| Crystal | Symmetry | System | Functional | Result | measured |
|---|---|---|---|---|---|
| RhEu2LiN2 | Pmmm, #47 | - | r2SCAN | density 7.18 g/cm³; energy above competing phases -10 meV/atom; cohesive energy 4.30 eV/atom; states at Fermi level 0.78 per eV per atom | - |
| Al2Fe2Ca4O11 | C2, #5 | - | r2SCAN | energy of formation -2.7 eV per atom | - |
| TcLaKO4 | Cmcm, #63 | - | r2SCAN | volume 14 Å³ per atom | - |
| V5AlO10 | P-1, #2 | - | r2SCAN+U | net moment 0.5 μB per atom | - |
| MoBrCl3 | Immm, #71 | - | HSEsol | net moment 0.0 μB per atom | - |
| cesium silver iron chloride double perovskite | - | - | HSE06 | largest atomic moment 4.10 μB; magnetisation 0.00 T; lead of parallel spins over the best other order -23 meV per magnetic atom | ordered moment 3.5 μB (for Fe, 1.5 K, neutron powder diffraction) |
| Al2MnSiO6 | C2, #5 | - | r2SCAN+U | volume 10 Å³ per atom | - |
| ZrCdRbF7 | P2_1/m, #11 | - | r2SCAN | volume 15 Å³ per atom | - |
| NiCs3S3 | P6_3/m, #176 | - | r2SCAN | largest atomic moment 1.48 μB; magnetisation 0.00 T; lead of parallel spins over the best other order -3 meV per magnetic atom | - |
| ZrYbO3 | Pnma, #62 | - | r2SCAN | net moment 0.0 μB per atom | - |
| AgMn2LiN | P4/mmm, #123 | - | r2SCAN | energy of formation -0.4 eV per atom | - |
| SnSb2Te4 | R-3m | - | PBE | density 6.11 g/cm³; energy above competing phases 0 meV/atom; cohesive energy 2.78 eV/atom | density 6.493 g/cm³ (trigonal, calculated from lattice parameters) |
| Na2TeI6 | C2/m, #12 | - | r2SCAN+rVV10 | volume 39 Å³ per atom | - |
| VNiSiO5 | Cc, #9 | - | r2SCAN+U | energy of formation -2.4 eV per atom | - |
| HgBiS2Cl | C2/m, #12 | - | LDA | density 6.78 g/cm³ | - |
| VNaCs2Cl6 | Fm-3m, #225 | - | r2SCAN+rVV10 | volume 27 Å³ per atom | volume 27.72 Å³/atom (296 K, diffraction) |
| FeTlO3 | P6_3/mmc, #194 | - | r2SCAN | net moment 0.0 μB per atom | - |
| Fe3Cd2O8 | C2, #5 | - | r2SCAN | volume 11 Å³ per atom | - |
| PdTl2Cl4 | P4/mmm, #123 | - | r2SCAN | volume 31 Å³ per atom | volume 31.39 Å³/atom (diffraction) |
| Co3Ni2O8 | R-3m, #166 | - | r2SCAN+U | volume 10 Å³ per atom | - |
| antimony pentoxide | C2/c, #15 | element: O | r2SCAN, with a core hole | mean O 1s binding energy with a core hole 528.46 eV; range of the O 1s binding energies over the sites 0.91 eV | - |
| Ba2(OH)4·3H2O | Pm | - | r2SCAN+rVV10 | energy of formation -1.5 eV per atom | - |
| half-Heusler lithium zinc arsenide | F-43m, #216 | - | r2SCAN+rVV10 | bulk modulus 63 GPa | - |
| HfYLu2N4 | P4/mmm, #123 | - | r2SCAN | energy of formation -2.0 eV per atom | - |
| CaMg3S4 | Pmn21 | - | r2SCANh | computed band gap 4.5 eV | - |
| MgPb5 | P-3m1 | no spin | r2SCAN | volume 30 Å³ per atom | - |
| NiBaTeO6 | P312, #149 | - | r2SCAN+U | density 5.40 g/cm³; energy above competing phases 5 meV/atom | - |
| BaCu4As2 | R-3m | - | r2SCAN | density 7.18 g/cm³; energy above competing phases 47 meV/atom; cohesive energy 3.73 eV/atom; states at Fermi level 0.223 per eV per atom | - |
| MgFeNi6C | F-43m | - | r2SCAN | density 7.64 g/cm³; energy above competing phases 81 meV/atom; cohesive energy 4.72 eV/atom; states at Fermi level 0.65 per eV per atom | - |
| FeCuBaSe3 | Ama2, #40 | - | r2SCAN | largest atomic moment 3.15 μB; magnetisation 0.00 T; lead of parallel spins over the best other order -282 meV per magnetic atom | - |
| elpasolite cesium silver bismuth bromide | - | - | r2SCAN | shear modulus 10 GPa; Young's modulus 25 GPa | Young's modulus 22.6 GPa |
| Sc8C3N2H4Cl2 | P2/m, #10 | no spin | r2SCAN+rVV10 | density 3.45 g/cm³; cohesive energy 5.47 eV/atom; states at Fermi level 0.065 per eV per atom | - |